Simulation summary

DFT-r2SCAN predicts that Ta$_3$Ru [P4/mmm, tetragonal] has a G of 103 GPa and an E of 271 GPa.
DFT-r2SCAN gives CaCu$_4$Cd$_2$ [I4/mmm, tetragonal] an atomic volume of 16.9 Å^3/atom.
DFT-r2SCAN predicts that Ca2MgGe2 [P4/mbm] has a resistivity–mean free path product of 28.4 10⁻¹⁶ Ω m², a best-axis resistivity scaling figure of merit ρ$_0$ × λ of 18.9 10⁻¹⁶ Ω m², a product of bulk resistivity and mean free path along the least favourable axis of 37.8 10⁻¹⁶ Ω m² and a transport spin polarisation P$_t$ (negative for minority spin) of 6 %.
DFT-r2SCAN predicts that Cs2CdTiMo4O16 [P-1] has a magnetic moment per atom of 0.00 μB per atom.
DFT-r2SCAN predicts that TlCuCd$_2$Sb$_2$Se$_6$ [I$\bar{4}$2m, tetragonal] has a G of 12 GPa and an E of 31 GPa.
DFT-r2SCAN predicts that Nb$_9$V [R$\bar{3}$m, rhombohedral] has a largest site-resolved magnetic moment of 1.52 μ_B, a volume magnetization μ$_{0M}$ of 0.00 T, a spin polarization ratio at the Fermi energy (absolute value) of 0.00 % and a ferromagnetic stabilization energy relative to the lowest competing magnetic order of -17 meV per magnetic atom.
DFT-r2SCAN predicts that a (114) slab of CuSi$_2$BAs$_4$ [I$\bar{4}$, tetragonal] (remark: may be polar) has a surface energy γ of 0.90 J m⁻².
r²SCAN+rVV10 predicts that a (11$\bar{1}$) slab of InAs$_2$Se$_6$ [C2/c, monoclinic] has a surface energy γ of 0.16 J m⁻².
DFT-r2SCAN gives cesium aluminate [Cmce, orthorhombic] an atomic volume of 18.6 Å^3/atom. Measurements on CsAlO2 (Fd-3m) find a volume of 16.60 Å³/atom (diffraction).
phonons alone in r²SCAN, at 300 K predicts that Y4N3 [R-3m] has an electron mean free path λ at room temperature (r2SCAN, with any SOC correction) of 10.7 nm and a phonon-limited electrical resistivity at room temperature (r2SCAN, including any spin-orbit correction) of 29.98 μΩ·cm.
r²SCAN+rVV10 predicts that PbHfS$_3$ [R3c, rhombohedral] has a theoretical bandgap of 1.48 eV.
DFT-r2SCAN predicts that CuMgVO$_4$(OH) [P2$_1$2$_1$2$_1$, orthorhombic] has an incompressibility of 98 GPa.